Calculated properties

crystal; space group; system; method; remark; result; lab value
YGa3Al2(10-10) surface; P-3m1, No. 164; 7.8 Å thick film; r2SCAN meta-GGA; -; "nearest-neighbor distance averaged over all atoms 2.668 angstrom; separation of the film's two opposite outermost atomic planes 6.892 angstrom; minimum nearest-neighbour distance 2.560 angstrom"; -
LaY4Se5; R-3m; neutral Se interstitial, 30-atom cell, from the pure elements; GGA-PBEsol; -; E_f 1.52 eV; -
HfPtAl; P31m, No. 157; V_Pt[0] defect (next to 6 Al and 3 Hf), relative to the pure elements, supercell of 27 atoms; TPSS; doubtful: it includes the strain energy of another functional's geometry; E_f 3.34 eV; -
ScZnCrO4; Imma; -; DSH; -; "computed maximum gap around the Fermi energy 6.296 eV; computed gap between the highest occupied and lowest unoccupied levels 6.296 eV; maximum local spin moment 2.669 Bohr magnetons"; -
Sc4PtIn3; P4/mmm, No. 123; -; GGA-PBEsol; -; density of states within about 0.2 eV of the Fermi energy 0.794 states/eV per atom; -
Ni2GaGe2(010) surface; Pmmn, No. 59; 8.2 Å thick film; DFT-LDA; -; density of states within about 0.2 eV of the Fermi energy 0.397 states/eV per atom; -
indium sulfide (In2S3); -; As_S defect (site 3 of 3) in a sheet, substituted fraction x = 1/12; r2SCAN meta-GGA; -; "lattice constant a 3.952 angstrom; cell length b 6.392 angstrom; geometric thickness (center to center of the outermost atoms) 7.866 angstrom; average distance from the dopant site to its 3 nearest neighbors 2.910 angstrom; relative change in area per atom -0.168 %"; -
Sc3Au2Cu; P4/mmm, No. 123; -; r²SCAN+SOC; doubtful: it includes the strain energy of another functional's geometry; ΔHf -0.70 eV atom⁻¹; -
Mg3HfZr12; P4/mmm; neutral Hf-on-Mg antisite (site 2 of 2), 32-atom cell; r2SCAN meta-GGA; -; density of states within about 0.4 eV of the Fermi energy 1.121 states/eV per atom; -
HfCuSiAs(100) surface; P4/nmm, No. 129; 3.6 Å thick film; r2SCAN meta-GGA; -; density of states within about 0.2 eV of the Fermi energy 0.338 states/eV per atom; -
ThCr2Si2-type SrRh2As2(101) surface; -; 19.1 Å thick film; r2SCAN meta-GGA; -; density of states within about 0.2 eV of the Fermi energy 0.485 states/eV per atom; -
NpAl2; Fd-3m; -; GGA-PBEsol; -; "density of states within about 0.4 eV of the Fermi energy 1.917 states/eV per atom; spin polarization around the Fermi energy 69.05 %; maximum local spin moment 3.711 Bohr magnetons"; ordered moment 1.5 μB (polycrystal, for Np, neutron diffraction)